Computed values

Compound & Symmetry & System & Theory & Result & experiment \\
\hline
LaTiAlGe2 & I-4m2 & neutral Ti-on-Al antisite, 25-atom cell, from the pure elements & r2SCAN & defect formation energy -0.48 eV & - \\
silver tetrathioarsenate & I-42m & - & r2SCAN & cell volume per atom 22.7 Å³/atom & Ag3AsS4 (Pmn21): volume 22.33 Å³/atom (diffraction) \\
Au2MgScSi2 & Amm2 & Al dopant on a Si site, 1 out of 8 & PBEsol & density of states within about 0.4 eV of the Fermi energy 0.345 states/eV per atom & - \\
GeMgO6Y2 & R-3 & - & HISS & calculated direct gap Eg,dir 7.898 eV & - \\
Ag4ScTi & P4/mmm & (101) surface, film 12.8 angstroms in thickness & PBEsol & E_vac − EF 4.40 eV & - \\
Au4MgScZn2 & R-3m & neutral Mg-on-Zn antisite, simulation box of 32 atoms & optB88-vdW & density of states within about 0.4 eV of the Fermi energy 0.358 states/eV per atom & - \\
C5Hf8N3 & R-3m & neutral Hf vacancy defect (next to 3 C and 3 N), simulation box of 32 atoms & r2SCAN+SOC & density of states within about 0.4 eV of the Fermi energy 0.113 states/eV per atom & - \\
GeMgPdPt & F-43m & (110) surface, film 6.6 angstroms in thickness & MS-B86bl & E_vac − EF 4.31 eV & - \\
Ba2Cu2S5Th & C2/m & (010) surface, film 8.1 angstroms in thickness & HSE06 & γ_surf 0.70 J m-2 & - \\
CaNi4Pd2Ta & P-4m2 & - & r2SCAN & calculated electronic band gap 0.00 eV & - \\
Cl2KTl & R3m & (11-20) surface, film 10.8 angstroms in thickness & r2SCAN & ionization energy 5.79 eV & - \\
CsCl-type CdDy & - & (110) surface, film 10.5 angstroms in thickness & PBEsol & average nearest-neighbor distance ⟨dNN⟩ 3.163 Å; geometric slab thickness excluding atomic radii 7.938 Å; shortest interatomic distance d_min 3.151 Å & - \\